Calculated properties

Compound & Symmetry & Theory & Bulk modulus [GPa] & measured \\
\hline
Cd$_2$Zn$_4$S$_3$Te$_3$ & P3m1, no. 156 & SG4 & 55 & - \\
NaLiLaYTe4 & P2/m & PET-MAD-S 1.6 (machine-learned potential) & 30 & - \\
Ni$_2$AuGa & P4/mmm, no. 123 & DFT (PBEsol) & 191 & - \\
MgHg2Cd3S3Te3 & P31m & DFT (PBEsol) & 47 & - \\
ZrTiAgIn & P4mm, no. 99 & MACE-MPA-0 (machine-learned potential) & 92 & - \\
YAg & P6$_3$/mmc, no. 194 & DFT (PBEsol) & 64 & YAg (Pm-3m): bulk modulus 70.1 GPa (single crystal, from measured single-crystal elastic constants) \\
Mg$_2$LaTaSe$_6$ & R-3, no. 148 & GAM & 45 & - \\
K$_2$CdO$_2$ & I4/mmm, no. 139 & PET-OMat-S (machine-learned potential) & 27 & - \\